SiS2 (silicon(IV) sulfide) (Fdd2, No. 43) was studied in r2SCAN+rVV10, where its shear modulus equals 17 GPa and its Young's modulus equals 41 GPa.
Within r2SCAN+rVV10, MgHg3Te4 (P-43m) is found to have a shear modulus of 13 GPa and a Young's modulus of 36 GPa.
Within DFT-r2SCAN, Sc2TaRe3 (R-3m, No. 166) is found to have a shear modulus of 82 GPa and a Young's modulus of 217 GPa.
Cs3BiTe3 (P2_13, No. 198) was studied in r2SCAN+rVV10, where its shear modulus equals 5 GPa and its Young's modulus equals 12 GPa.
Within DFT-r2SCAN, Ca5Tc6O24 (C2) is found to have a shear modulus of 31 GPa and a Young's modulus of 79 GPa.
Within r2SCAN+rVV10, Bi2Te3-type indium sesquitelluride (R-3m, No. 166) is found to have a shear modulus of 17 GPa and a Young's modulus of 43 GPa.
Ge2Ta2O9 (C2/c, No. 15) was studied in DFT-r2SCAN, where its shear modulus equals 96 GPa and its Young's modulus equals 242 GPa.
Mo2CoAl3 (P6_3/mmc, No. 194) was studied in DFT-r2SCAN, where its shear modulus equals 130 GPa and its Young's modulus equals 318 GPa.
HgPdF6 (R-3, No. 148) was studied in r2SCAN+rVV10, where its shear modulus equals 13 GPa and its Young's modulus equals 35 GPa.
Y8HfN11 (P4mm, No. 99) was studied in DFT-r2SCAN, where its shear modulus equals 63 GPa and its Young's modulus equals 165 GPa.
Within DFT-r2SCAN, LiZr2N3 (Immm, No. 71) is found to have a shear modulus of 123 GPa and a Young's modulus of 303 GPa.
Within DFT-r2SCAN, BeO (Fm-3m) is found to have a shear modulus of 159 GPa and a Young's modulus of 397 GPa. When BeO (P63mc) is measured, the shear modulus is 168 GPa (isotropic average of measured elastic constants). When BeO (α, P63mc) is measured, the Young's modulus is 386 GPa (99.5% BeO ceramic).
Rb3NbO4 (Pnma) was studied in DFT-r2SCAN, where its shear modulus equals 8 GPa and its Young's modulus equals 23 GPa.
Within DFT-r2SCAN, Ca12Al14O33 (dodecacalcium hepta-aluminate) (P1, No. 1) is found to have a shear modulus of 53 GPa and a Young's modulus of 136 GPa.
IrCu3 (P4/nmm, No. 129) was studied in DFT-r2SCAN, where its shear modulus equals 85 GPa and its Young's modulus equals 223 GPa.
PbMoO4 (lead molybdenum oxide) (I4_1/amd, No. 141) was studied in DFT-r2SCAN, where its shear modulus equals 16 GPa and its Young's modulus equals 46 GPa. In experiments on PbMoO4 (I41/a), the Young's modulus is 66 GPa. In experiments on PbMoO4 (wulfenite, I41/a), the shear modulus is 25 GPa (single crystal, 298 K, isotropic average).